## Cs₃W₂OCl₁₀ (space group I4/mmm)
r2SCAN+U+rVV10 results
W–O nearest-neighbor distance: 1.86 angstrom
W–Cl nearest-neighbor distance: 2.39 angstrom
Cs–Cl nearest-neighbor distance: 3.47 angstrom

## C22H24O2 (space group P-1)
r2SCAN+rVV10 results
average volume per atom: 8.5 A^3/atom
experiment: volume = 9.09 Å³/atom (200 K, diffraction)